Computed values

EAM (force field) predicts that Pt2AgCu5 in Cmmm has a Hill shear modulus of 33.59 GPa and an E_VRH of 92.87 GPa.

r²SCAN+D3(BJ) predicts that HfZrTi2O8 in C2/m (remark: doubtful) has an orientationally averaged effective hole mass (harmonic average) of 0.909 m0.

GGA-PBEsol gives CdBe3F8 in C2/m a minimum optical phonon frequency ω_min at the Γ point (imaginary modes negative) of -366.6 1/cm, a mean electronic dielectric constant ε∞ of 2.478 and a long-wavelength index of refraction (isotropic average) of 1.574.

PBE+D3 gives HgSnS3 in R-3 a computed Eg (direct) of 0.605 eV.

HSE06@PBE predicts that ordered Mg0.625Cd0.375S in P222 (uniaxial strain ∥ [100]: +1%) has a computed Eg (direct) of 3.394 eV.

GGA-PBEsol gives Cs4Fe2S5 in Cm (remark: not the ground state) a ⟨dNN⟩ (Fe site, 3-fold coordination) of 2.139 Å.

r²SCAN+rVV10 gives Ba4Sb3 in I-43d (in the Ba4Bi3 lattice) (remark: doubtful) an electronic density of states near the Fermi level (within about 0.4 eV) of 0.658 states/eV per atom.

GGA-PBEsol predicts that Sr2ZrSnO6 in Fm-3m has a mass per unit volume of 5.811 g/cm³, an average nearest-neighbor distance of 2.212 Å, a lattice constant a of 8.193 Å and a ⟨dNN⟩ (Zr site, 6-fold coordination) of 2.057 Å.

rev-vdW-DF2 predicts that ordered Hf0.5Zr0.5N in P4/mmm (uniaxial strain ∥ [100]: -1%) has an electronic density of states near the Fermi level (within about 0.2 eV) of 0.309 states/eV per atom, a mean Fermi speed of 10.11 10⁵ m/s, a strain energy Es of 1.259 meV per atom and a σ_uniaxial (tensile > 0) of -3.496 GPa.

GGA-PBE predicts that V2FeNiS2 in Pm has an electronic density of states near the Fermi level (within about 0.2 eV) of 0.853 states/eV per atom and a spin polarization near EF of -3.69 %.

GFN1-xTB (tight binding) predicts that ordered Si0.5Ge0.5 in Cm (+1.6% (010) biaxial strain) has an average volume per atom of 24 Å3/atom.

r²SCAN+SOC gives Hf5TiN6 in P-3m1 an electronic density of states near the Fermi level (within about 0.4 eV) of 0.312 states/eV per atom.

r²SCAN gives ordered W0.5Mo0.5Se3 in P4/mmm an electronic density of states near the Fermi level (within about 0.2 eV) of 0.732 states/eV per atom.

AM05 predicts that SnSiO4 in P2 has a computed bandgap of 2.7 eV.

GGA-PBEsol predicts that antiperovskite ZnCo3C has an average volume per atom of 10 Å3/atom.

GGA-PBE predicts that YGaAlN3 in Cm has an effective mass of electrons of 0.69 m0.

r²SCAN gives an atomically thin sheet of Ge2SbScSe5 (isotropic in-plane strain of +2%) (remark: doubtful) an electron affinity of 4.4 eV.

r²SCAN gives ordered Ta0.5Nb0.5WO4 in Cmm2 (+2% (010) biaxial strain) (remark: doubtful: the cells may differ in a second way, such as a distortion that only some of them made, so their differences needn't come from the stated change) an electronic density of states near the Fermi level (within about 0.4 eV) of 0.342 states/eV per atom, a strain energy Es of 29.84 meV per atom and an average in-plane stress (σxx + σyy)/2 (tensile > 0) of 10.51 GPa.

AM05 predicts that LaLu2SbO6 in R32 has an effective mass of electrons of 0.58 m0.

GFN1-xTB (tight binding) predicts that w-boron nitride (uniaxial strain ∥ [1-100]: +1.2%) has an effective mass of electrons of 1.09 m0.

MACE-MPA-0 (machine-learned potential) gives AgAuSn8 in C222 an average volume per atom of 26 Å3/atom.

GGA-PBEsol gives ordered Hf0.25Zr0.75C in C2/m (+3% (010) biaxial strain) an electronic density of states near the Fermi level (within about 0.2 eV) of 0.152 states/eV per atom.

r²SCAN predicts that Nb4VN5 in I4/mmm has an electronic density of states near the Fermi level (within about 0.2 eV) of 0.465 states/eV per atom, a spin polarization near EF of 18.59 % and a largest on-site spin moment of 1.457 Bohr magnetons.

GGA-PBEsol predicts that nickel orthotellurate in R3 (ferromagnetically ordered) has an average volume per atom of 10 Å3/atom. Experimentally, Ni3TeO6 (R3) has a volume of 10.34 Å³/atom (diffraction).

HSE06@PBE gives aluminum antimonate in P3_121 (+1.5% (0001) biaxial strain) a computed Eg (direct) of 4.496 eV.

GGA-PBE gives LuB3O6 in C2 (remark: doubtful) a cell parameter along the b axis of 6.045 Å, a lattice parameter c of 6.760 Å and a ⟨dNN⟩ (Lu site, 6-fold coordination) of 2.263 Å.

MACE-MPA-0 (machine-learned potential) gives vanadium monoselenide in Cmcm (+1% (001) biaxial strain) (remark: doubtful: it relaxed to a cell whose proportions differ from the given one's by over 8%) a strain energy Es of 0.888 meV per atom and an average in-plane stress (σxx + σyy)/2 (tensile > 0) of 0.808 GPa.

PET-OMat-S+D3(BJ) (machine-learned potential) predicts that SnGeSiN4 in Cm has a minimum optical phonon frequency ω_min at the Γ point (imaginary modes negative) of 105.2 1/cm.

HSE06@PBE gives ordered Hf0.5Zr0.5O2 in P-4m2 (at 6 gigapascals) a computed bandgap of 6.3 eV.

r²SCAN predicts that K2BiNbO6 in Fm-3m (at 2 gigapascals) (remark: doubtful) has an orientationally averaged effective hole mass (harmonic average) of 1.423 m0.

CHGNet 0.3.0 (machine-learned potential) predicts that Gd2RuMnO6 in Fm-3m has an average volume per atom of 12 Å3/atom.

GGA-PBE gives Fe3Sn in Fm-3m an electronic density of states near the Fermi level (within about 0.2 eV) of 0.888 states/eV per atom, a mean Fermi speed of 3.303 10⁵ m/s, a spin polarization near EF of -44.49 %, a Hill shear modulus of 38.66 GPa, an E_VRH of 106.3 GPa and an elastic stiffness coefficient c11 of 153.9 GPa.